Computed values

| formula | symmetry | system | lab value | functional | remark | result |
|---|---|---|---|---|---|---|
| orthorhombic Ni3Rh3Al2 | Pmmm, no. 47 | on the lattice of Pt3Rh3Al2 | - | DFT-LDA | - | magnetic moment 0.00 μB per atom |
| tetragonal Nb2Ti2BiSb | I4mm, no. 107 | - | - | r²SCAN | - | ρ_calc 8.190 g/cc; mean nearest-neighbor separation 2.838 Å; unit cell dimension a 4.290 Å; unit-cell edge length c 13.49 Å; Nb-site bond length averaged over the 5 nearest neighbours 2.837 Å |
| cubic CoCu | Pm-3m, no. 221 | - | - | DFT-LDA | doubtful: it includes the strain energy of another functional's geometry | E_form 0.29 eV per atom |
| tetragonal ordered RhIn0.25Al0.75 | P4/mmm, no. 123 | - | - | PET-OMAD-S (machine-learned potential) | - | average volume per atom 13.9 Å³ per atom |
| rhombohedral TaMo2N3 | R32, no. 155 | - | - | r²SCAN | - | electronic DOS in a window of about ±0.2 eV centered on the Fermi energy 0.507 states/eV per atom; isotropic shear modulus μ (Hill approximation) 197.5 GPa; aggregate Young's modulus Y (VRH) 501.5 GPa; C11 627.6 GPa; C12 184.5 GPa; C13 226.0 GPa |
| orthorhombic ScMnGe | Pnma, no. 62 | - | - | r2SCAN+rVV10 | not the ground state | magnetic moment 1.19 μB per atom |
| tetragonal HfPt2 | I4/mmm, no. 139 | - | - | rVV10 | - | electronic DOS in a window of about ±0.2 eV centered on the Fermi energy 0.559 states/eV per atom; mean carrier speed at the Fermi energy 4.193 10⁵ m/s |
| sphalerite-type cadmium selenide | - | - | CdSe (F-43m): electron mass 0.119 m_e (film, doped, 10.5 nm, 4.2 K, cyclotron resonance) | HSE | - | me* 0.11 mₑ |
| monoclinic Fe2Pt2CoNi2 | C2/m, no. 12 | - | - | PET-OMat-S (machine-learned potential) | - | average volume per atom 12.0 Å³ per atom |
| InZrSc5Sn | Amm2 | - | - | r²SCAN | - | computed band gap Eg 0.00 eV |
| monoclinic MnFe5CoGe | P2/m, no. 10 | +3% biaxial strain in the (100) plane | - | BEEF-vdW | - | electronic DOS in a window of about ±0.4 eV centered on the Fermi energy 0.865 states/eV per atom; spin polarization ratio near the Fermi energy -17.67 %; maximum local spin moment 2.639 μB |
| Ti5Nb | Amm2 | - | - | rSCAN | - | computed band gap Eg 0.00 eV |
| trigonal CaZn2O3 | P3m1, no. 156 | at 6 GPa | - | DFT-LDA | - | average volume per atom 12.3 Å³ per atom |
| tetragonal AlMo | I41/amd, no. 141 | - | - | LDA (VWN) | doubtful: it includes the strain energy of another functional's geometry | total-energy difference E − E_C2/m -56.49 meV per atom |
| orthorhombic C6H2Br2N2O | P212121, no. 19 | at 4 GPa | - | HSE06+D3 | - | computed minimum direct band gap 2.697 eV |
| monoclinic K2PuCl6 | C2/m, no. 12 | - | - | PBEsol+U+D4 | doubtful | harmonic mean of the directional hole effective masses 2.059 mₑ |
| orthorhombic GeClF3 | Cmc21, no. 36 | at 3 GPa | - | r2SCAN0 | - | computed minimum direct band gap 7.348 eV |
| tetragonal ScZrP2 | P4/mmm, no. 123 | - | - | GGA-PBEsol | - | electronic DOS in a window of about ±0.4 eV centered on the Fermi energy 0.341 states/eV per atom; energy relative to the R-3m ordering 0.690 meV per atom |
| rhombohedral ordered Mg0.5Zn0.5Bi2Se4 | R3m, no. 160 | on the lattice of MgZnIn4Se8 | - | r2SCAN+D3(BJ) | - | computed minimum direct band gap 0.661 eV |
| ScCl3 | P63/m | - | - | HSE06+BSE | - | lowest direct exciton binding energy 1.264 eV; excitation energy of the lowest-lying bright excitonic state 3.383 eV; index of refraction at 589 nm (excitons included) 2.022 |
| tetragonal ordered PbS0.2Se0.6Te0.2 | I4mm, no. 107 | - | - | r²SCAN | - | me* 0.41 mₑ |
| trigonal HfZrTaS6 | P3m1, no. 156 | on the lattice of HfZrTaSe6 | - | r²SCAN | - | computed band gap Eg 0.00 eV |
| tetragonal Pt4FeZn3 | I4/mmm, no. 139 | - | - | GGA-PBEsol | - | electronic DOS in a window of about ±0.2 eV centered on the Fermi energy 0.511 states/eV per atom; spin polarization ratio near the Fermi energy -56.71 %; maximum local spin moment 3.106 μB |
| trigonal Pt4Cu3AgPb8 | P-3m1, no. 164 | - | - | MACE-MPA-0 (machine-learned potential) | - | bulk modulus B0 56 GPa |